Simulation summary

Formula	Space group	System	Theory	Remark	Result	lab value
orthorhombic Bi4CdCaBa4	#23	-	r2SCAN+rVV10	-	calculated VBM–CBM gap 0.8 eV	-
cubic NiCoMnSc	#216	-	DFT (r2SCAN)	-	magnetic moment per atom 1.3 μ_B/atom	-
cubic PdMnRb2F6	#225	-	r2SCAN+U	-	average volume per atom 15 Å3/atom	-
hexagonal BiBaLi	#194	-	DFT (r2SCAN)	-	E_f -1.0 eV per atom	-
rhombohedral MnNaCl3	#148	-	DFT (r2SCAN)	-	average volume per atom 23 Å3/atom	volume = 23.36 Å³/atom (diffraction)
cubic HgCs2SiF6	#225	-	DFT (r2SCAN)	-	modulus of rigidity (G) 7 GPa; elastic modulus 19 GPa	-
monoclinic AlLiSeBr2	#9	gap: HSE06, wavelength: 589, thickness: 500	an independent-particle absorption spectrum (r2SCAN, shifted to HSE06's gap)	-	calculated absorption onset relative to the band gap 0.18 eV; polarization anisotropy of the absorption onset 0.39 eV; absorption coefficient at 589 nm 0.00 per μm; maximum theoretical power conversion efficiency (PCE) of a solar absorber layer 500 nm thick 0.0 %; real part of the complex refractive index at 589 nm 1.94; optical birefringence at 589 nm 0.081	-
hexagonal TiP	#194	-	DFT (r2SCAN)	-	magnetic moment per atom 0.0 μ_B/atom	-
orthorhombic Ni5Ca4Si10	#71	-	DFT (r2SCAN)	-	mass density 4.01 g/cc; E_hull (compound itself excluded from the hull) 1 meV/atom; cohesive energy per atom 4.70 eV per atom; density of states at the Fermi energy 0.33 per eV per atom	-
CrGeO4	Cm	-	r2SCAN+U	-	E_f -2.0 eV per atom	-
tetragonal CrNdOS	#129	double counting: following, kelvin: 600	PBEsol+DMFT at 600 K, paramagnetic	4f levels left out; 4f moments left out	paramagnetic DMFT band gap 1.4 eV; largest long-lived local moment along one axis in paramagnetic DMFT 4.5 Bohr magnetons; largest equal-time local moment ⟨m_z²⟩^(1/2) from dynamical mean-field theory (DMFT) 4.55 Bohr magnetons	-
monoclinic MoTiBr2Cl4	#5	-	r2SCAN+U+rVV10	-	E_f -1.4 eV per atom	-
La6Ge2As7	R-3	no spin	DFT (r2SCAN)	-	mass density 6.07 g/cc; cohesive energy per atom 4.80 eV per atom; density of states at the Fermi energy 0.41 per eV per atom	-
rhombohedral Bi2PbCdMg4	#160	-	DFT (r2SCAN)	-	average volume per atom 28 Å3/atom	-
rhombohedral AlHo7Ba12O24	#148	-	hybrid DFT (HSE06)	-	E_f -3.1 eV per atom	-
Ba2Bi2O2Se3	C2/m	-	DFT-PBE	-	E_f -1.5 eV per atom	-